Computed values

Formula & Symmetry & System & Functional & Remark & Result & experiment \\
\hline
AlN & - & Ru atom occupying an Al lattice site (Ru$_\text{Al}$), most stable configuration of each charge state & DD-r2SCAN & not checked against measurements & P$_{min}$ (q = +1, E$_F$ at VBM), lowest principal value of the elastic dipole tensor P$_{ij}$ (P > 0 for expansion) 3.1 eV; P$_2$ (principal elastic dipole components ordered P$_1$ ≤ P$_2$ ≤ P$_3$, positive = expansive), q = +1, E$_F$ = E$_{VBM}$ 3.1 eV; largest principal value of the elastic dipole tensor in charge state +1 with the Fermi level at the VBM (positive for lattice expansion) 7.6 eV & - \\
non-crystalline In–Ga–Zn oxide with [In]:[Ga]:[Zn] = 4:2:3 & - & O atom (bonded to 2 In and 1 Ga; 2.78 Å from the defect) at an O vacancy holding one H (charge +1; as H on metal; the missing O was bonded to 3 In; nearest metals In at 2.0 Å, In at 2.2 Å, In at 2.2 Å, Ga at 3.0 Å and Zn at 3.1 Å) & HSE06 on r2SCAN geometries & such values missed their lab check; a learned potential made the glass & C_Q (e²qQ/h) of ¹⁷O 6.25 MHz & - \\
ZrCuGeAs & P4/nmm, #129 & - & DFT-r2SCAN & - & unit-cell edge length a 3.711 Å; lattice constant c 9.668 Å & a = 3.716, c = 9.564 Å (single crystal, single-crystal X-ray diffraction) \\
vacuum-separated ZrO$_2$ (001) slab containing 6 cation planes and constructed from the non-centrosymmetric orthorhombic structure (space group Pca2_1) & - & polarization axis c, 1×2 in-plane supercell with 2 H⁺ bound to the negatively poled face and 2 OH⁻ to the positively poled face, 1 Ti replacing Zr per 53 Å² in the latter's outermost cation layer & one-shot HSE06 on r2SCAN+rVV10 orbitals and geometries & not checked against measurements; sensitive to the arrangement of H; the k-mesh can miss a band edge & IE (positive polar face) 7.49 eV; IE of the P⁻ face 6.66 eV; electron affinity (positive polarization face) 2.30 eV; EA of the negatively polarized surface 1.47 eV; calculated bandgap energy (counting any surface states) 5.19 eV & - \\
a free-standing (01-11) film of 6 cation layers cut from hexagonal (P-3m1) La2O3 & - & indexed on a 3.9 × 3.9 × 6.1 Å cell, 2×1 cell, with 1 NH3 taken up on each face per 55 Å² cell & r2SCAN on r2SCAN+rVV10 geometries & not checked against measurements & surface energy per unit area (mean of both faces, relative to the crystal and free NH3 at 0 K) 0.53 J m⁻²; energy relative to the bulk hexagonal (P-3m1) phase and free NH3 at 0 K 151.4 meV per cation; integral adsorption energy per NH$_3$, starting from the uncovered film (negative for exothermic uptake) -0.749 eV & - \\
Ge(111), with one H on each top Ge atom & - & recoil ejection of GeH from the surface, kick along the outward normal to the group GeH as a whole, which has 3 Ge-Ge bonds to the surface and whose Ge lies 1.55 Å below the highest atom, 1.25 nm² cell at 0 K & RPBE on r2SCAN geometries & the same calculation in r2SCAN missed its lab check on differences between elements' cohesive energies & single-point removal energy of neutral GeH with no geometry optimization 4.57 eV & - \\
aqueous conversion of [Sc(NO3)(H2O)5]²⁺ (pentagonal bipyramidal, singlet, ligand bound by 2 O) to [Sc(NO3)(H2O)7]²⁺ (square antiprismatic, singlet, ligand bound by 1 O) & - & balanced by liquid water; ligand, in any protonation state: nitrate & r2SCAN-D4/SMD//B3LYP-D4 with no outer waters & not checked against measurements & change in standard Gibbs free energy at 25 °C 27.7 kJ/mol & - \\
the product complex of the gas-phase protolysis Ru(EtCp)(dmpd) + CH3OH → Ru(CH3O)(EtCp) + Hdmpd & - & singlet; Hdmpd: 2,4-dimethyl-1,3-pentadiene, dmpd: 2,4-dimethylpentadienyl & ωB97M-V//ωB97X-D3(BJ) & not checked against measurements & ΔH(298 K) relative to separated reactants 40.6 kJ/mol & - \\